Simulation summary

According to r2SCAN+rVV10, aluminum monoselenide (P63/mmc) has a lattice thermal conductivity along a at 300 K by the Boltzmann equation in r2SCAN of 35.16 W/(m K), a lattice thermal conductivity along b at 300 K by the Boltzmann equation in r2SCAN of 35.16 W/(m K), a lattice thermal conductivity along c at 300 K by the Boltzmann equation in r2SCAN of 1.99 W/(m K), a free path beyond which half of the heat is carried at 300 K by the Boltzmann equation in r2SCAN of 99.3 nm, a mean lattice thermal conductivity with one isotope of each element at 300 K by the Boltzmann equation in r2SCAN of 27.62 W/(m K) and a share of the heat-carrying phonons' scattering that is by four-phonon collisions at 300 K by the Boltzmann equation in r2SCAN of 11.0 %.
At the r2SCAN+rVV10 level, BaAs2 (Pc) shows a shear modulus of 21 GPa and a Young's modulus of 53 GPa.
According to r2SCAN, without spin-orbit coupling, over all directions, LuAM (LuAM) has an electron effective mass of 0.43 m_e.
According to r2SCAN, the (211) surface of La3PbC (Pm-3m) has a surface energy of 0.91 J/m2.
At the full matrix elements in PBEsol, on HSE06's bands level, chalcopyrite-type CuPN2 shows a hole mobility from full matrix elements of 11 cm²/(V s).
At the r2SCAN level, the (100) surface of MnAu2GeS4 (I-4) shows an ionization potential of 6.40 eV.
According to r2SCAN, a (001)-oriented ZrNbSi surface (Pnma) has a surface energy of 2.37 J/m2.
According to Meep, on r2SCAN+rVV10, MnTa3Se8 (P-3m1) (gap: HSE06, wavelength: 365, period: 100, width: 30, height: 150) has a wire-grid extinction ratio at 365 nm of 10.8 dB and a wire-grid transmittance at 365 nm of 74 %.
At the r2SCAN+rVV10 level, rutile SnO2 (P42/mnm) shows a density-of-states mass of the electrons of 0.22 mₑ, a density-of-states mass of the holes of 1.49 mₑ, an electrons' least distance to the next band, among the states near their edge of 4.88 eV, an electron mass in the lightest direction of 0.20 mₑ, an electron mass in the heaviest direction of 0.24 mₑ and a distance from the electrons' edge to the other spin's of 0.00 eV. When it is measured, the electron mass is 0.3 m_e (density-of-states).
At the r2SCAN level, Hf3OsCu2 (P-3m1) shows a magnetic moment of 0.00 μB/atom.
At the HSE06 level, CuIn3P2Te2 (P-4m2) shows a calculated least direct gap of 0.81 eV.
According to Boltzmann equation in r2SCAN, CdBeSe2 (Pna21) has a share of the lattice thermal conductivity that is tunnelling between modes at 300 K by the Boltzmann equation in r2SCAN of 1.82 %, a ratio of the best direction's lattice thermal conductivity to the worst's at 300 K by the Boltzmann equation in r2SCAN of 1.17, a lattice thermal conductivity in its worst direction at 300 K by the Boltzmann equation in r2SCAN of 6.08 W/(m K), a mean width of the phonons, as a share of their frequency, at 300 K by the Boltzmann equation in r2SCAN of 0.95 % and a mean lattice thermal conductivity in r2SCAN at 300 K of 6.6 W/(m K).
At the r2SCAN level, a (100)-oriented BaAg3Al5 surface (Cmcm) shows a work function of 3.94 eV.
At the r2SCAN level, Rb(O2)3 (C2/c) shows a shear modulus of 8 GPa and a Young's modulus of 20 GPa.
According to r2SCAN with independent particles and HSE06's gap, where absorption reaches 1 per μm, YAlCO (R-3m) (remark: by direct transitions alone, 0.82 eV above the indirect gap) has a photon energy at which absorption reaches 1 per μm of 2.24 eV.
According to HSE06, KBiO2 (C2/c) has a volume of 19.7 Å³/atom. When it is measured, the volume is 18.92 Å³/atom (diffraction).
According to Boltzmann equation in PET-MAD, on a structure that the potential relaxed and DFT didn't, CaPtF6 (R-3) (temperature: 300) has a mean width of the phonons, as a share of their frequency, at 300 K by the Boltzmann equation in a learned potential of 9.25 %.
At the Boltzmann equation in r2SCAN+U level, Ca2Mn3O8 (C2/m) shows a share of the lattice thermal conductivity that is tunnelling between modes at 300 K by the Boltzmann equation in r2SCAN+U of 2.00 % and a mean width of the phonons, as a share of their frequency, at 300 K by the Boltzmann equation in r2SCAN+U of 0.80 %.
At the G₀W₀@r2SCAN level, chalcopyrite magnesium silicon arsenide shows a calculated excess of the least direct gap over the band gap by G0W0, before the exciton of 0.00 eV.
At the r2SCAN level, B-type lutetium oxide shows a volume of 12.8 Å³/atom. Experimentally, Lu2O3 (I213) has a volume of 14.02 Å³/atom (diffraction).
According to strained cells' stresses (r2SCAN+rVV10), CdGa4As4S (R3m) has a longitudinal modulus, as AMSET was given it of 125 GPa.
At the HSE06 level, ordered Mg0.5Zn0.5S (P-4m2) shows a calculated least direct gap of 3.85 eV.
According to r2SCAN+rVV10, AgPd3S4 (P42/m) has a magnetic moment of 0.00 μB/atom.
According to r2SCAN+rVV10, FeCo3Al2 (P-3m1) has a shear modulus of 120 GPa and a Young's modulus of 300 GPa.
At the HSE06 level, BaRh2Si9 (C2/c) shows a free path beyond which half of the heat is carried at 300 K by the Boltzmann equation in HSE06 of 79.9 nm and a share of the heat-carrying phonons' scattering that is by four-phonon collisions at 300 K by the Boltzmann equation in HSE06 of 4.8 %.
According to Boltzmann equation in r2SCAN+rVV10, Sr4SeS3 (C2/m) has a share of the lattice thermal conductivity that is tunnelling between modes at 300 K by the Boltzmann equation in r2SCAN of 2.00 %, a ratio of the best direction's lattice thermal conductivity to the worst's at 300 K by the Boltzmann equation in r2SCAN of 1.20, a lattice thermal conductivity in its worst direction at 300 K by the Boltzmann equation in r2SCAN of 6.73 W/(m K), a mean width of the phonons, as a share of their frequency, at 300 K by the Boltzmann equation in r2SCAN of 1.00 % and a mean lattice thermal conductivity at 300 K by the Boltzmann equation in r2SCAN of 7.46 W/(m K).
At the r2SCAN level, MoCoB2 (Pnma) shows a volume of 9.0 Å³/atom.
According to r2SCAN, La3Pd4Zn7 (Immm) has a volume of 19.1 Å³/atom.
According to an optimally tuned hybrid with spin-orbit coupling, Sr3Ga2As4 (C2/c) has a calculated band gap of 1.43 eV.
According to HSE06+D3, HfGeO3 (R-3) has a formation energy of -2.47 eV/atom.
At the r2SCANh level, Sc4In2O9 (P-3c1) shows a magnetic moment of 0.00 μB/atom.
At the r2SCAN level, a (010)-oriented Ca3ZnO surface (Imma) shows a surface energy of 0.64 J/m2.